Simulation summary

Sn2PbSi in Pmm2 by PET-OMAD-S (machine-learned potential) → volume per atom 32 Å^3/atom
Ru2Nb3N5 in R-3m, at 3 GPa by GGA-PBE → average DOS within approximately ±0.2 eV of the Fermi level 0.341 states/eV per atom
FePtNi6 in P4/mmm by GGA-PBEsol → lattice constant a 3.550 angstrom, c lattice constant 7.074 angstrom, density 11.23 g/cm^3, average nearest-neighbour interatomic distance 2.467 angstrom
hcp Cu in No. 194 by LDA → average DOS within approximately ±0.2 eV of the Fermi level 0.315 states/eV per atom, avg. Fermi velocity v_F 9.799 10⁵ m/s
HgCdS₂ in No. 156, using the HgZnS₂ cell parameters by rev-vdW-DF2 → calculated smallest direct gap 0.266 eV
Y₄Ga₃AlN₈ in No. 156 by GGA-PBEsol → volume per atom 14 Å^3/atom
beta-HgS in No. 216 by PET-OMat-S (machine-learned potential) (remark: without LO-TO splitting) → ω_max(Γ) 154 cm⁻¹ [observed: HgS (F-43m): highest zone-centre phonon = 177 cm⁻¹ (film, optical spectra)]
Pb₂GeSe₃ in No. 164 by LDA → B_0 62 GPa
CdHgMn₂S₄ in No. 156 by GGA-PBEsol (remark: not the ground state) → volume per atom 23 Å^3/atom
GaAlO₃ in No. 8, +2% isotropic strain within the (001) plane by PET-OMAD-S+D3(BJ) (machine-learned potential) → energy difference ΔE with respect to the unstrained lattice 8.605 meV per atom, average in-plane stress (tensile positive) 6.804 GPa
Pb₂TiZrO₆ in No. 123 by mBJ → harmonic average of the effective mass of holes over crystal directions 0.558 m_0
L12 AuPd3 in Pm-3m by GGA-PBEsol → average DOS within approximately ±0.2 eV of the Fermi level 1.311 states/eV per atom